formula & space group & case & experiment & method & remark & computed energy band gap [eV] \\
\hline
Ba$_{2}$SrIrO$_{6}$ & Fm$\bar{3}$m & - & - & GGA-PBE & not the ground state & 0.00 \\
Ba3Ti2SnO9 & Cmmm & - & - & HSEsol & - & 3.71 \\
GaSc$_{3}$SeTe$_{5}$ & - & two-dimensional (2D) nanosheet & - & GGA-PBEsol & - & 0.00 \\
LiOH & R3m & - & - & GW (G₀W₀@PBE) & - & 7.75 \\
Sn$_{2}$LaTaO$_{6}$ & R$\bar{3}$ & - & - & GGA-PBE & - & 2.47 \\
ordered Si$_{0.5}$Ge$_{0.5}$ & R$\bar{3}$m & - & Si0.5Ge0.5 (alloy, amorphous): optical gap = 1.43 eV (film, hydrogenated a-Si,Ge:H, about 50 at.% Ge, magnetron sputtered, Tauc plot) & GW (G₀W₀@PBEsol) & - & 0.90 \\
zinc-blende CdTe & F-43m & - & band gap = 1.56 eV (0 K) & GW (G₀W₀@PBE) & - & 1.44 \\
WMoS$_{2}$Se$_{2}$ & R3m & - & WMoS2Se2 (alloy, P63/mmc): optical gap = 1.74 eV (nanostructure, UV-Vis absorbance) & GW (G₀W₀@PBEsol) & - & 1.06 \\